First-principles data

At the LDA level, zinc-blende Si0.5Ge0.5 [F-43m] shows an atomic volume of 21 Å³ per atom.

At the PBE level, cubic perovskite bismuth iron oxide shows a D(E) averaged from about 0.2 eV below to about 0.2 eV above EF of 0.536 states/eV per atom, a spin polarization near EF of -59.39 %, a largest local spin magnetic moment μ_spin of 2.616 μ_B and an E − E(Pnma) of 111.6 meV per atom. Experimentally, BiFeO3 (R3c) has an ordered moment of 3.9 μB (for Fe, give or take 0.2, including the spin that spreads onto neighbouring oxygen, at 5 K, by inelastic neutron scattering, on a single crystal).

According to r2SCAN+D3(BJ), Na4SiGeO6 [Cm] has a calculated band gap of 3.8 eV.

According to PET-OMat-S (machine-learned potential), spinel cobaltosic oxide (biaxial ε∥ = +0.8%, (111) plane) has an atomic volume of 10 Å³ per atom. In experiments on unstrained Co3O4 (Fd-3m), the volume is 9.43 Å³/atom (301 K, diffraction).

According to rev-vdW-DF2, MoSSe [P-6m2] ([11-20] axis strained uniaxially by +1%) has a CBM effective mass of 0.64 m₀.

According to PBEsol, WZr7N8 [P-3m1] has a calculated band gap of 0.0 eV.

According to PBEsol, Sb2S2Te [I4/mmm] (under 4 GPa pressure) has a dilatation ΔV/V of -5.751 %.

According to PBE, spinel ferrous orthotitanate [Fd-3m] (remark: doubtful: it includes the strain energy of another functional's geometry) has a formation energy of -1.8 eV/atom. As measured, it has a formation enthalpy of -1501.2 kJ/mol (spinel, 298 K).

According to rev-vdW-DF2, 1T-tantalum(IV) selenide [P-3m1] has an atomic volume of 22 Å³ per atom. Experimentally, TaSe2 (P63/mmc) has a volume of 21.67 Å³/atom (diffraction).

According to r2SCAN, ordered In0.5Ga0.5N [P3m1] (remark: doubtful: it includes the strain energy of another functional's geometry) has a formation energy of -0.3 eV/atom.

According to WC, CaMn2P2 [P-3m1] (keeping the SrMn2P2 lattice) has a D(E) averaged from about 0.2 eV below to about 0.2 eV above EF of 0.673 states/eV per atom, a spin polarization near EF of 19.59 % and a largest local spin magnetic moment μ_spin of 1.830 μ_B. In the lab, CaMn2P2 (P-3m1) shows an ordered moment of 4.2 μB (for Mn, give or take 0.5, at a low temperature, by neutron diffraction, on a single crystal).

At the rVV10 level, GeGa2Te4 [R-3m] (keeping the GeSb2Te4 lattice) shows a nearest-neighbor distance averaged over all atoms of 2.925 Å and an average of the 6 shortest interatomic distances from the Ga site of 3.051 Å.

According to PBEsol, rutile FeF2 [P42/mnm] has an atomic volume of 12 Å³ per atom. In the lab, it shows a volume of 12.17 Å³/atom (diffraction).

At the PBE level, ordered RuGe0.5Si0.5 [P4/mmm] (biaxial ε∥ = -2%, (110) plane) shows a D(E) averaged from about 0.2 eV below to about 0.2 eV above EF of 0.155 states/eV per atom, an energy difference ΔE with respect to the unstrained lattice of 12.62 meV per atom and an average in-plane stress (σxx + σyy)/2 (tensile > 0) of -7.948 GPa.

According to PBE, Mn6SiGeC2 [P4/mmm] has a density of 7.055 g cm⁻³, a nearest-neighbor distance averaged over all atoms of 2.037 Å, an a-axis length of 3.766 Å, a unit-cell edge length c of 7.539 Å and an average of the 12 shortest interatomic distances from the Si site of 2.641 Å.

According to LDA, Ru2MnPt3Ni2 [Cmmm] has a net magnetic moment μ of 0.3 μB/atom.

According to PBEsol, InGaSbAs [R3m] has a D(E) averaged from about 0.2 eV below to about 0.2 eV above EF of 0.110 states/eV per atom.

At the PBEsol level, Ag2PbSi [P6_3/mmc] shows a density of 8.695 g cm⁻³, a nearest-neighbor distance averaged over all atoms of 2.803 Å, an a-axis length of 4.837 Å, a unit-cell edge length c of 8.501 Å and an average of the 11 shortest interatomic distances from the Ag site of 3.077 Å.

According to PBEsol, KFeF3 [P4/mmm] has a D(E) averaged from about 0.4 eV below to about 0.4 eV above EF of 0.668 states/eV per atom and a largest local spin magnetic moment μ_spin of 3.611 μ_B. Measurements on KFeF3 (perovskite, Pm-3m) find an ordered moment of 4.4 μB (for Fe, neutron diffraction).

According to r2SCAN, InScAl2N4 [Cm] has a calculated minimum direct band gap of 2.904 eV.

At the PET-OMat-S (machine-learned potential) level, Hf3Zr3SiC2N3 [Cm] (biaxial ε∥ = -0.8%, (001) plane) shows an energy difference ΔE with respect to the unstrained lattice of 1.925 meV per atom and an average in-plane stress (σxx + σyy)/2 (tensile > 0) of -2.941 GPa.

According to PBEsol, As [Pm-3m] (remark: doubtful) has a D(E) averaged from about 0.2 eV below to about 0.2 eV above EF of 0.423 states/eV per atom.

At the PBE level, HfTiN [Pmn2_1] ([010] axis strained uniaxially by +1.2%) shows an energy difference ΔE with respect to the unstrained lattice of 0.875 meV per atom and an applied uniaxial stress (σ > 0 for tension) of 1.700 GPa.

According to PBEsol, Ag5NS4Cl2 [Amm2] has an atomic volume of 19 Å³ per atom.

According to PBEsol, Y6ScGaN8 [P2/m] has an average of the 6 shortest interatomic distances from the Ga site of 2.303 Å.

According to PBE+U, Ca2FeNi3O8 [Pc] has a largest local spin magnetic moment μ_spin of 4.270 μ_B.

At the PBE level, Ba2SnTiO6 [P4mm] shows an atomic volume of 14 Å³ per atom.

At the PBEsol level, ordered Sc0.75Ga0.25N [C2/m] (remark: without LO-TO splitting) shows a maximum zone-center phonon frequency (no LO-TO splitting) of 642 cm-1.

At the PBEsol level, ilmenite-type manganese metatitanate (biaxial ε∥ = -1.5%, (0001) plane) (remark: doubtful) shows a CBM effective mass of 2.11 m₀.

According to PBEsol, HfZrO4 [I41/a] (remark: without LO-TO splitting) has a maximum zone-center phonon frequency (no LO-TO splitting) of 699 cm-1.

At the PBE+D3 level, In2Ga2Sb3P [R3m] (+2% (0001) biaxial strain, out-of-plane dimension fixed) shows a N(EF) of 0.113 states/eV per atom, an energy difference ΔE with respect to the unstrained lattice of 7.864 meV per atom and an average in-plane stress (σxx + σyy)/2 (tensile > 0) of 1.976 GPa.

At the WC level, LuAuSn [F-43m] shows a formation energy of -0.9 eV/atom.